Computed values

According to r²SCAN, Hf3Ta2C3N2 (space group I4/mmm) has a bulk modulus of 290 GPa. At the HSE12s level, Ru7Ti2 (space group Fmmm) (+1.5% strain applied along the [001] axis) shows a volume of 14.3 Å³/atom. According to r2SCAN+D3(BJ), Mo3TaSSe7 (space group Pm) has a density of 7.108 g/cm³, a mean distance to the nearest neighbour of 2.508 Å, a lattice constant a of 5.766 Å, a lattice constant b of 3.325 Å, a lattice constant c of 12.84 Å and a β of the conventional cell of 90.03 °. According to HSE06, hexagonal Al4SiC4 has a computed band gap of 1.96 eV. Experiment gives it a band gap of 2.5 eV (hexagonal wurtzite-type Al4SiC4, phase modulated spectroscopic ellipsometry). According to r²SCAN, ZnPt4Hf2Mg (space group R-3m) (uniaxial [0001] strain of +2.4%, laterally clamped) has a computed band gap of 0.00 eV. According to HSE06, Ni2TaB4 (space group Immm) (under 3 GPa) has a volume of 8.4 Å³/atom. At the PBEsol level, B11 AuTi (space group P4/nmm) (-0.8% strain applied along the [001] axis) shows a computed band gap of 0.00 eV. According to WC, Zn2RbBr5 (space group C2) (using the RbZn2I5 cell parameters) has a computed band gap of 3.54 eV. According to PBEsol+SOC, CoIr2Cr (space group Pmmn) has a density of states within about 0.2 eV of the Fermi level of 0.959 states/eV per atom. According to HSE06, Cs2Rb2HgSb2 (space group R-3m) has an electron effective mass of 0.28 m_e. According to r²SCAN, MnCuZn6 (space group P4/mmm) (+2% biaxial strain in the (001) plane) has a magnetic moment of 0.45 μB/atom. According to PBEsol+DMFT, VSiO2 (space group R-3m) has a largest lasting moment of a d shell in the paramagnet of 0.686 μB, a largest instantaneous moment of a d shell of 1.840 μB and a mass enhancement of the quasiparticles of 1.840. At the RPA@r2SCAN level, SbB3N4 (space group Cm) shows a formation energy of -0.46 eV/atom. According to PET-OMAD-S (machine-learned potential), TeSe (space group P6_3/mmc) has a bulk modulus of 63 GPa. According to r2SCAN+D4, CH7N7O4 (space group Pc) ((001) biaxial strain, ε = -3%) has a volume of 8.8 Å³/atom. Experimentally, unstrained CH7N7O4 (Pc) has a volume of 9.59 Å³/atom (293 K, diffraction). According to PET-OMAD-S (machine-learned potential), a sheet of Ge2SeTe (-1.5% biaxial strain in its plane) (remark: without LO-TO splitting) has a highest zone-center phonon of 216 cm-1. At the PBEsol level, MoNbSi (space group Pnma) (under 15 GPa) shows a density of states within about 0.4 eV of the Fermi level of 0.633 states/eV per atom. At the GW (G0W0@PBE) level, NaBaTiBiO6 (space group F-43m) shows a computed band gap of 2.43 eV. At the optPBE-vdW level, CuLaPd (space group P-62m) shows a formation energy of -0.58 eV/atom. At the PBEsol level, MgCu2SnS4 (space group I-42m) shows an electron effective mass of 0.09 m_e. According to PBEsol, MnK2CsS4 (space group I-42m) has a computed band gap of 0.85 eV. According to PBEsol, MgKAsO4 (space group I-4) has a formation energy of -1.98 eV/atom. According to SCAN, HgBaKSb (space group P-43m) has a hole mass (harmonic mean over directions) of 0.279 m_e. At the r2SCAN+rVV10 level, C11b AlCr2 (-2% strain applied along the [100] axis) shows a volume of 12.2 Å³/atom. According to PBEsol, Ca2Pd2Ag (space group C2/c) has a lowest optical phonon at the zone centre (negative if imaginary) of 61.77 cm⁻¹. At the r²SCAN level, Li2MgSiS4 (space group I-42m) shows a median energy of the optical transitions of 7.829 eV. According to MEAM (force field), Cu7Pt5 (space group Cm) has a volume of 13.3 Å³/atom. According to TM, molybdenum mononitride (MoN) (space group P6_3/mmc) has a density of states within about 0.2 eV of the Fermi level of 0.375 states/eV per atom. At the mBEEF level, V2W2C3 (space group C2/m) (on the lattice of V2Cr2C3) shows a computed band gap of 0.00 eV. At the SG4 level, Zn2HgTe3 (space group Imm2) shows an electron effective mass of 0.04 m_e. At the TASK level, Mg2PbCl6 (space group P-31m) (+3% biaxial strain in the (0001) plane, other dimensions held) shows a computed smallest direct gap of 5.816 eV. At the r²SCAN level, Ba2Sb2O7 (space group C2/m) (remark: doubtful) shows a hole mass (harmonic mean over directions) of 1.917 m_e.